First-principles data

Na2YScS4 [P2/m] | optPBE-vdW | atomic volume 21.6 A^3/atom
K2PtSe2 [Immm], keeping the K2PtS2 lattice | CAM-B3LYP | theoretical minimum direct energy gap 5.724 eV
W2CrSi2C5 [P3m1] | r2SCAN | mass density 7.738 g/cm3 | average nearest-neighbor distance 1.931 Å | a-axis lattice constant 3.105 Å | unit-cell edge length c 13.77 Å | mean distance between the chromium site and the 4 closest atoms 1.925 Å
NbCu3 [I4/mmm], keeping the NbAl3 lattice | LAK | density of states within about 0.2 eV of the Fermi energy 0.941 states/eV per atom | ⟨v_F⟩ 2.877 10⁵ m/s
Mg3Ti4Al [P4/mmm] | HSE06 | lowest optical phonon frequency at Γ (imaginary shown as negative) 119.0 cm-1
Cr8NiPd [Cmmm] | LDA | density of states within about 0.4 eV of the Fermi energy 0.989 states/eV per atom | largest single-site spin moment (m_max) 0.018 Bohr magnetons
Sn3SSe5 [P3m1] | rev-vdW-DF2 | lowest optical phonon frequency at Γ (imaginary shown as negative) 20.82 cm-1
Rh2CoSb [I4/mmm] | PBEsol+SOC | density of states within about 0.2 eV of the Fermi energy 0.618 states/eV per atom | largest single-site spin moment (m_max) 1.626 Bohr magnetons | magnitude of the largest atomic orbital magnetic moment 0.145 Bohr magnetons; vs experiment: ordered moment = 2.24 μB (tetragonal D022 Heusler, single crystal, for Co, 10 K, single-crystal neutron diffraction)
BaSnN2 [P4/nmm] | r2SCAN | atomic volume 17.9 A^3/atom
YTi2N3 [P-3m1] | MACE-MPA-0 (machine-learned potential) | formation energy from the elements -1.68 eV per atom
HfCoNiSi2 [I-4m2] | PBEsol | net magnetization 0.08 Bohr magnetons per atom
hexagonal La2O3 [P-3m1], +2.4% biaxial strain in the (10-10) plane | HSE06+BSE (remark: doubtful) | binding energy of the lowest Q = 0 exciton 0.505 eV | energy of the first bright exciton 4.865 eV | 589 nm refractive index with excitonic contributions included 2.200; vs experiment: unstrained La2O3 (P-3m1): refractive index = 1.89 (at 2000 nm)
Cd3ZnSeTe3 [R3m] | Stillinger-Weber (force field) | incompressibility 49 GPa
Ba2MgO2Cl2 [C2/m] | PBEsol | lowest optical phonon frequency at Γ (imaginary shown as negative) 36.71 cm-1 | ε_∞ (isotropic average) 3.561 | orientationally averaged refractive index in the long-wavelength limit 1.887
BeZn3S2Se2 [Pm] | PBEsol | incompressibility 73 GPa
Hf2PtS5Se [P3m1], uniaxially strained by +1% along [1-100] | PET-MAD-S 1.6+D3(BJ) (machine-learned potential) | atomic volume 21.5 A^3/atom